Q: What does HSE06+D3(BJ) give for hexagonal NbSnS$_{2}$Se$_{2}$ [P$\bar{6}$m2, no. 187] (at p = 0.5 GPa)?
A: The volume is 20.4 Å³ per atom.

Task: estimate the rVV10 result for orthorhombic Sb$_{2}$Se$_{3}$ [Pnma, no. 62] (remark: without LO-TO splitting).
Answer: top optical phonon 206 cm⁻¹
Experiment gives it a highest zone-centre phonon of 213.3 cm⁻¹ (orthorhombic Pbnm, single crystal, Raman spectroscopy).

Task: estimate the LDA result for A15 Mo3Pt [Pm-3n] (remark: doubtful: it includes the strain energy of another functional's geometry).
Answer: energy of formation -0.11 eV per atom

Q: What does AFQMC give for Bi2S2Te [Cm]?
A: The cohesive energy is 3.085 eV/atom.